Simulation summary

Crystal	Space group	System	Theory	Remark	Mean atomic volume [Å^3/atom]	experiment
Sr4O3	R-3m	at 4 GPa	PET-OMAD-S (machine-learned potential)	-	19.5	-
NiAg5In4	C2/m	-	GGA-PBEsol	-	20.0	-
Pd5Cu	P4/mmm	-	SevenNet-l3i5 (machine-learned potential)	-	14.8	-
RuSn2	I4/mcm	-	r²SCAN	-	19.6	volume 19.37 Å³/atom (diffraction)
Ti7CoCu8	Pmm2	-	MACE-MPA-0 (machine-learned potential)	-	14.1	-
InGa2AlSb4	Fmm2	-	r²SCAN	-	30.5	-
YRhC	P42/mmc	-	r²SCAN+rVV10	-	16.3	-
HfPdSb	P-62m	+1% biaxial strain in the (0001) plane	CHGNet 0.3.0 (machine-learned potential)	-	19.6	-
RbBrF6	R-3m	-	LDA	-	15.2	-
Na2CaSiSe4	I-42m	-	WC	-	26.1	-
Ba2AuN	R-3m	-	r²SCAN	-	28.2	-
C6H4ClNO	P21	-	HSE06+D3(BJ)	doubtful: the cell isn't fully relaxed	12.2	-
SiO2	P6222	-	BKS (force field)	-	13.8	volume 13.23 Å³/atom (diffraction)
Si4CSn3	Pmm2	-1% biaxial strain parallel to (001)	GGA-PBEsol	-	21.3	-
CuTa2O6	P-421m	-	GGA-PBEsol	-	11.4	-
MgGeAs2	I-42d	+1.2% biaxial strain in the (100) plane	GGA-PBEsol	-	24.9	-
GaSc2N3	Cmcm	+1.5% biaxial strain parallel to (100)	GGA-PBEsol	-	12.6	-
TaMo3Se8	Imm2	-	rev-vdW-DF2	-	20.8	-
Ca2LaRuO6	P-1	-	MACE-MPA-0+D3(BJ) (machine-learned potential)	doubtful	13.9	-
IrGa	P21/c	-	GGA-PBEsol	-	14.1	IrGa (Pm-3m): volume 13.55 Å³/atom (diffraction)
Hg2Zn5S5Se2	R3m	-	PET-OMat-S (machine-learned potential)	-	23.0	-
MnGe	P6/mmm	spin-restricted	HSE12s	-	14.6	-
MgCd2Zn4Te7	R3m	at 2 GPa	HSE06	-	30.1	-
TiIrSi	Pnma	+0.5% [001] uniaxial strain	PET-OMAD-S (machine-learned potential)	-	14.3	-